Computed values

LiPu4Ir3 (I4/mcm) by r2SCAN meta-GGA → atomic volume 20.5 Å³ per atom
Magnéli phase Ti4O7 by r2SCAN meta-GGA → atomic volume 10.6 Å³ per atom [experimental value: volume = 10.56 Å³/atom (diffraction)]
Ti5Te4 (I4/m), spin-unpolarized by r2SCAN meta-GGA → atomic volume 21.7 Å³ per atom [experimental value: Ti5Te4 (I4/m): volume = 21.65 Å³/atom (diffraction)]
K2NaMoF6 (Fm-3m) by r2SCAN+U → atomic volume 15.3 Å³ per atom [experimental value: volume = 15.36 Å³/atom (diffraction)]